Simulation summary

BiAl7Ge8O28 [P1]
functional: an optimally tuned hybrid with spin-orbit coupling
theoretical band gap: 6.47 eV

PbTa2O6 [Pnma]
functional: an optimally tuned hybrid with spin-orbit coupling
theoretical band gap: 4.22 eV

TlCuHfSe3 [Cmcm]
functional: r2SCANh
theoretical band gap: 1.28 eV

La3Cu3Zn [Cmcm]
functional: DFT-r2SCAN
theoretical band gap: 0.00 eV

SiO2 [I-42d]
functional: DFT-HSE06
theoretical band gap: 7.86 eV
experiment: SiO2 (quartz, P3121): band gap 9.0 eV (approximate)

Mg2ZnO3 [Immm]
functional: DD-r2SCANH with spin-orbit coupling
theoretical band gap: 6.34 eV

Magnéli phase V5O9 [P-1]
functional: DFT-HSE06
theoretical band gap: 1.46 eV
experiment: band gap 0.2 eV

Ag2SnSe3 [Cc]
functional: DFT-HSE06
theoretical band gap: 1.23 eV
experiment: Ag2SnSe3 (phase not stated): band gap 0.81 eV (293 K, photoelectric gap, photoconductivity)

Mg4Ti5OsO16 [P1]
functional: DFT-HSE06
theoretical band gap: 2.00 eV

orthorhombic BiSbSe3 [Pnma]
functional: DFT-HSE06
theoretical band gap: 1.34 eV

Ni3AlO6 [P-3m1]
functional: r2SCANh
theoretical band gap: 0.00 eV

Ti24Al8C16O [P3m1], NSP calculation
functional: DFT-r2SCAN
theoretical band gap: 0.00 eV

Mg8Ga16Si7CAs32 [I-42m]
functional: r2SCANh
theoretical band gap: 1.57 eV

MgGa2GeN4 [I-42m]
functional: DD-r2SCANH with spin-orbit coupling
theoretical band gap: 3.97 eV

MoO3-II [P21/m]
functional: G0W0 with spin-orbit coupling
theoretical band gap: 3.67 eV
experiment: MoO3 (Pnma): band gap 2.8 eV (powder, diffuse reflectance)

ordered Mg0.75Zn0.25Ga2SnN4 [I-4m2]
functional: r2SCANh
theoretical band gap: 2.18 eV

Na2BeB2O5 [C2/c]
functional: an optimally tuned hybrid
theoretical band gap: 8.99 eV

zincite (ZnO)
functional: DFT-r2SCAN
theoretical band gap: 1.23 eV
experiment: band gap 3.35 eV (hexagonal)

monoclinic Cu2SiS3 [Cc]
functional: DD-RSH-CAM with spin-orbit coupling
theoretical band gap: 2.96 eV
experiment: band gap 2.56 eV (powder)

AgNbO3 [C2/m]
functional: DD-RSH-CAM with spin-orbit coupling
theoretical band gap: 4.04 eV
experiment: AgNbO3 (phase not stated): band gap 2.86 eV

LiGdO2 [Pnma]
functional: DFT-HSE06
theoretical band gap: 5.96 eV

Ta5Ge3B [P63/mcm]
functional: DFT-r2SCAN
theoretical band gap: 0.00 eV

HgS2 [Pa-3]
functional: DFT-HSE06
theoretical band gap: 0.66 eV

Ba2ThHf6O16 [R-3]
functional: DFT-r2SCAN
theoretical band gap: 4.71 eV